{"formula": "CrSO6", "sg": "#139", "case": "under 7.5 GPa pressure", "xc": "DFT-PBEsol", "remark": "doubtful", "atomic volume [Å³/atom]": 10}
{"formula": "Pb2BiKO6", "sg": "#121", "xc": "MACE-MPA-0 (machine-learned potential)", "atomic volume [Å³/atom]": 15}
{"formula": "Zr3Hf2O10", "sg": "#139", "xc": "DFT-PBEsol", "atomic volume [Å³/atom]": 11}
{"formula": "AgNi", "sg": "#166", "case": "under uniaxial strain of +0.5% in the [0001] direction", "xc": "DFT-PBEsol", "atomic volume [Å³/atom]": 14}
{"formula": "Ge3N4", "sg": "#159", "xc": "PET-OMAD-S (machine-learned potential)", "atomic volume [Å³/atom]": 12}
{"formula": "LuCsS2O8", "sg": "#12", "case": "+1.5% equibiaxial strain in (100)", "xc": "PBE+D3(BJ)", "atomic volume [Å³/atom]": 19}
{"formula": "NaLiClBr", "sg": "R3m", "case": "-0.75% uniaxial strain along [0001]", "xc": "DFT-PBE", "atomic volume [Å³/atom]": 22}
{"formula": "buetschliite (CaK2C2O6)", "case": "under uniaxial strain of +3% in the [1-100] direction", "xc": "MACE-MPA-0+D3(BJ) (machine-learned potential)", "atomic volume [Å³/atom]": 14, "measured": "unstrained CaK2C2O6 (R-3m): volume = 13.76 Å³/atom (diffraction)"}
{"formula": "Ga3TiN4", "sg": "#221", "xc": "LAK", "atomic volume [Å³/atom]": 10}
{"formula": "Al5Cd", "sg": "#10", "xc": "DFT-PBE", "atomic volume [Å³/atom]": 18}
{"formula": "B6P", "sg": "#166", "xc": "DFT-PBE", "atomic volume [Å³/atom]": 9}
{"formula": "CuAuSb", "sg": "#25", "xc": "PET-OMAD-S (machine-learned potential)", "atomic volume [Å³/atom]": 18}
{"formula": "TiSiC2", "sg": "#25", "xc": "rev-vdW-DF2", "atomic volume [Å³/atom]": 11}
{"formula": "LaAs2AlO6", "sg": "R3", "case": "at 7.5 GPa", "xc": "PET-OMat-S (machine-learned potential)", "atomic volume [Å³/atom]": 13}
{"formula": "HgRb2F4", "sg": "#139", "case": "under 2 GPa pressure", "xc": "DFT (r2SCAN)", "atomic volume [Å³/atom]": 20}
{"formula": "AlScLuN3", "sg": "#44", "xc": "DFT (LDA)", "atomic volume [Å³/atom]": 11}